Calculated properties

Ag$_3$PSe$_4$ (Pmn2$_1$), Ru on the P site ($\mathrm{Ru_{P}}$), site fraction 1/4 | r2SCAN | cell length a 8.009 angstrom | length of lattice vector b 7.315 angstrom | lattice constant c 6.697 angstrom | average distance from the dopant site to its 4 nearest neighbors 2.320 angstrom | volume change per atom 0.613 %
MgLa$_3$Al (Cmcm) | PET-OMat-S (machine-learned potential) | isotropic shear modulus μ (Hill approximation) 19.10 GPa | aggregate Young's modulus Y (VRH) 48.10 GPa | Voigt-Reuss-Hill Poisson ratio ν$_{VRH}$ 0.259 | longitudinal sound speed in the polycrystalline material 3.423 km s⁻¹ | polycrystalline transverse sound velocity 1.952 km s⁻¹ | elastic Debye temperature θ$_D$ 205.6 K
CuGa2Te4 (I-42m), neutral Ga-on-Te antisite, 35-atom cell, from the pure elements | PET-OMat-S (machine-learned potential) | E$_{form}$ 1.02 eV
ordered Mg$_{2.5}$Zn$_{0.5}$N$_2$ (Pmmn), Si on the N site ($\mathrm{Si_{N}}$) (6-fold site), site fraction 1/16 | HSE06 | theoretical largest gap near E$_F$ 0.996 eV | theoretical energy separation between the highest filled and lowest empty states 0.996 eV | total spin magnetic moment of the cell 1 μB | maximum spin magnetic moment on a single atom 0.225 μB
NaTl$_2$CrCl$_6$ (P$\bar{3}$m1), (10$\bar{1}$0) surface plane, film thickness 17.9 Å | HSE06 | theoretical band gap E$_g$ 3.89 eV
BeZnTe2 (Cm) | HSE06 | minimum atomic pair distance r$_{min}$ 2.434 angstrom
Sr$_2$Rh$_4$Sn$_3$Sb (C222), Al on the Sn site ($\mathrm{Al_{Sn}}$) (5-fold site), site fraction 1/9 | HSE06 | energy of substitution -0.23 eV
FrSnTe$_3$ (P$\bar{1}$), (001) surface plane, film thickness 7.1 Å | HSE06 | mean nearest-neighbor separation 2.986 angstrom | slab thickness between the outermost nuclei 4.813 angstrom | minimum atomic pair distance r$_{min}$ 2.675 angstrom
Zr2Pd9Cu (P4/mmm), Y substituting for Zr, 1 in 4 | PET-OMat-S (machine-learned potential) | energy of substitution 0.12 eV
MgGa5 (R32), neutral Mg vacancy, 24-atom cell | r2SCAN | density of electronic states g(E) within roughly 0.4 eV on either side of the Fermi level 0.350 states/eV per atom
NbCrGaC (P6$_3$mc) | SevenNet-l3i5 (machine-learned potential) | wavenumber of the lowest-lying optical phonon at the Brillouin zone centre (negative if imaginary) 61.65 cm-1
KHSe$_3$ (P$\bar{1}$) | HISS | theoretical smallest valence-to-conduction band gap at the same k-point 2.069 eV
CsZnAs (P$\bar{6}$m2) | HISS+SOC | theoretical smallest valence-to-conduction band gap at the same k-point 1.271 eV
BaMoF$_6$, (11$\bar{2}$0) slab, approximately 11 Å thick, indexed in the ordered unit cell, with Br on the outermost F sites | HISS | theoretical band gap E$_g$ 0.87 eV
silver gallium diselenide (AgGaSe$_2$) (P$\bar{4}$m2), Al on the Ga site ($\mathrm{Al_{Ga}}$), site fraction 1/8 | HSE06 | theoretical largest gap near E$_F$ 1.023 eV | theoretical energy separation between the highest filled and lowest empty states 1.023 eV; vs expt.: undoped AgGaSe2 (I-42d): band gap 1.83 eV
YAgSSe (P2$_1$), P on the Se site ($\mathrm{P_{Se}}$), site fraction 1/8 | HSE06 | energy of substitution 2.56 eV
Cs$_2$Rb$_3$CuSb$_2$ (R3m) | PBEsol | volume per atom 39.8 Å3/atom
Sc$_2$AlN$_3$, (100) slab, approximately 11 Å thick, {211} in cubic notation, with gallium replacing the outermost scandium | LDA (remark: doubtful) | E$_{vac}$ − E$_F$ 5.06 eV
CaAgCuSi$_2$, (100) slab, about 8 Å thick, with zinc in place of the outermost silver | r2SCAN (remark: doubtful: the k-mesh, or the interpolation on it, may be too coarse) | E$_{vac}$ − E$_F$ 3.98 eV
protactinium(IV) oxide (PaO$_2$) (Fm$\bar{3}$m), (110) surface plane, film thickness 9.5 Å | r2SCAN+D4 | theoretical band gap E$_g$ 0.00 eV
ordered AgAl$_{0.25}$Ga$_{0.75}$S$_2$ (C2) | PBEsol (remark: doubtful: it relaxed to a cell whose proportions differ from the given one's by over 8%) | effective mass of electrons 0.15 m_0
K$_2$CdSnS$_4$ (I$\bar{4}$2m), (100) surface plane, film thickness 15.4 Å | LDA (remark: doubtful: it includes the strain energy of another functional's geometry) | surface energy σ 0.30 J m-2
YAl (Pm$\bar{3}$m) | r2SCAN+rVV10 | formation energy from the elements -0.46 eV per atom
Sc8C3N (R-3m), neutral C vacancy, 24-atom cell | r2SCAN | average outward movement of the atoms coordinating the defect site 0.075 angstrom | maximum change in position of a host atom 0.077 angstrom